Simulation summary

compound  space group  system  theory  remark  result  experiment
WS2  -  sheet, +1% biaxial strain in its plane  HSE06@PBE  -  calculated smallest direct gap 2.184 eV  -
Rb7VPAs3  Pmn2_1  -  PBE  -  magnetic moment 0.00 μB per atom  -
sodium ruthenium iridium oxide (Na4RuIrO6)  C2  -  WC  -  calculated band gap 0.20 eV  -
CdSbSnBr  Pmmn  -  PBEsol  -  volume 27.4 Å³ per atom  -
indium gallium aluminum phosphide (In2Ga3AlP6)  P3m1  -  GFN1-xTB (tight binding)  -  volume 23.3 Å³ per atom  -
HfSnGe2O8  I-4  -  HSE06@PBE  -  calculated band gap 4.21 eV  -
Co4Cu3Al7 intermetallic  P3m1  -  EAM (force field)  doubtful: it relaxed to a cell whose proportions differ from the given one's by over 8%; without LO-TO splitting  highest zone-center phonon 308 cm⁻¹  -
IrCo2 intermetallic  C2/m  -  LDA  -  magnetic moment 0.98 μB per atom  -
La5ScO9  R3  -  MACE-MPA-0 (machine-learned potential)  -  shear modulus (Hill average) 29.45 GPa; Young's modulus (Hill average) 79.06 GPa; elastic constant C11 155.9 GPa; elastic constant C12 88.30 GPa; elastic constant C13 49.58 GPa; elastic constant C33 100.5 GPa  -
BiAlSb2Te6  R3m  +0.8% biaxial strain parallel to (0001)  r²SCAN+D4  doubtful: the gap is so narrow that the bands may be crossed or inverted  calculated smallest direct gap 0.613 eV  -
nickel vanadium telluride (NiVTe4)  P2_1/m  [010] axis strained by +2.4%, remaining dimensions unchanged  PBE  -  calculated band gap 0.00 eV  -
MnP-type PtGe  Pnma  -1.2% biaxial strain in the (001) plane  PBEsol  -  volume 16.0 Å³ per atom  unstrained PtGe (Pnma): volume = 16.08 Å³/atom (diffraction)
Tm2V5Rh3 intermetallic  Ibam  -  PBE  -  volume 17.6 Å³ per atom  -
Hf4Al2CN  P-3m1  -  PBEsol  -  density of states within about 0.2 eV of the Fermi level 0.360 states/eV per atom  -
IrCoNiSi6  I4mm  +1.5% biaxial strain in the (001) plane  PET-MAD-S 1.6 (machine-learned potential)  -  volume 13.7 Å³ per atom  -
spinel MgGa2O4  Fd-3m  -  PBE  -  volume 11.0 Å³ per atom  -